Calculated properties

compound; symmetry; system; functional; remark; result; observed
AsSe5Zr4; C2/m, no. 12; -; LDA; doubtful: it includes the strain energy of another functional's geometry; ΔEf -1.36 eV per atom; -
CaCu2Te2; P-3m1, no. 164; -; HSE12s; -; calculated energy band gap 2.02 eV; -
In2Sr; P6/mmm, no. 191; -; PBEsol; -; "mean magnitude of the group velocity on the Fermi surface 7.899 10⁵ m/s; VRH shear modulus G 23.67 GPa; E_VRH 58.22 GPa; second-order elastic constant C11 82.30 GPa; second-order elastic constant C12 24.25 GPa; second-order elastic constant C13 26.65 GPa"; -
Ba2IrO4; I4/mmm, no. 139; under biaxial strain of +0.8% in the (100) plane; PBEsol; -; cell volume per atom 15.1 A^3/atom; -
Cu4RuTa; F-43m, no. 216; -; SevenNet-0 (machine-learned potential); without LO-TO splitting; highest optical phonon frequency at Γ 349 cm⁻¹; -
ClF5Rb3Rh; Cm, no. 8; -; r2SCAN; -; cell volume per atom 23.6 A^3/atom; -
Au2Sn; Fm-3m, no. 225; -; BLYP; -; "density of states within about 0.2 eV of the Fermi energy 0.417 states/eV per atom; mean magnitude of the group velocity on the Fermi surface 10.13 10⁵ m/s; second-order elastic constant C11 58.13 GPa; second-order elastic constant C12 61.16 GPa; second-order elastic constant C44 -5.07 GPa"; -
Cr4Mo2V; R-3m, no. 166; -; MACE-MPA-0 (machine-learned potential); -; bulk modulus B0 277 GPa; -
Mn2Np; Fd-3m, no. 227; -; PBEsol; doubtful; cell volume per atom 13.2 A^3/atom; -
Ba6Ni5O15; R32; -1% biaxial strain in the (10-10) plane; HSE06; -; max. atomic spin moment ms 1.697 Bohr magnetons; -
L12 triiron aluminide; -; -; LDA; -; cell volume per atom 11.1 A^3/atom; -
CaCu4In; F-43m; at 2 GPa; MS1; -; cell volume per atom 15.1 A^3/atom; -
Co4Fe2GeSi3; Pmm2, no. 25; -; PBEsol+DMFT; -; "maximum long-time d-shell magnetic moment in the paramagnetic phase 1.777 Bohr magnetons; largest instantaneous d-shell magnetic moment 2.271 Bohr magnetons"; -
Ge2Ni2Y; I4/mmm, no. 139; -; HSE06; -; density of states within about 0.2 eV of the Fermi energy 0.435 states/eV per atom; -
BiHg3I3; Pm, no. 6; [010] axis strained by -4.5%, remaining dimensions unchanged; r2SCAN; -; "reflectivity R(λ = 589 nm) 29.16 %; refractive index n (λ = 589 nm) 3.110; 589 nm extinction coefficient 0.818; refractive index n (λ = 193 nm) 1.721; 193 nm extinction coefficient 1.624"; -
bismuth disulfide; C2/m, no. 12; [001] axis strained by +1.6%, remaining dimensions unchanged; GW (G0W0@r2SCAN); -; calculated energy band gap 1.67 eV; BiS2 (monoclinic high-pressure phase, C2/m): band gap = 1.1 eV (powder, UV-Vis-NIR spectroscopy)
AgMgPt4; F-43m, no. 216; -; PET-OMat-S (machine-learned potential); -; cell volume per atom 17.5 A^3/atom; -
CaMnP2W; I-4m2, no. 119; -; PBEsol; -; "density of states within about 0.2 eV of the Fermi energy 0.653 states/eV per atom; degree of spin polarisation around EF -1.04 %; max. atomic spin moment ms 2.204 Bohr magnetons"; -
GeIn2MgO8Sb2; Cm, no. 8; -; PBEsol; -; cell volume per atom 14.9 A^3/atom; -
PdInSn4; P4/mmm; -; SCAN+rVV10; -; density of states within about 0.2 eV of the Fermi energy 0.390 states/eV per atom; -
Ru2Al2Co; R3m; -; PBEsol; doubtful; magnetization M 0.16 Bohr magnetons per atom; -
Mg4NbO9Ta; P3c1, no. 158; -; BEEF-vdW; doubtful: it includes the strain energy of another functional's geometry; ΔEf -2.87 eV per atom; -
Cd2Hg3Te5; I-4m2; -; PBEsol; -; minimum optical phonon frequency ω_min at the Γ point (imaginary modes negative) 21.06 cm⁻¹; -
AlSbSe; P2_1/m, no. 11; at the lattice parameters of AlBiSe; rev-vdW-DF2; -; calculated energy band gap 1.12 eV; -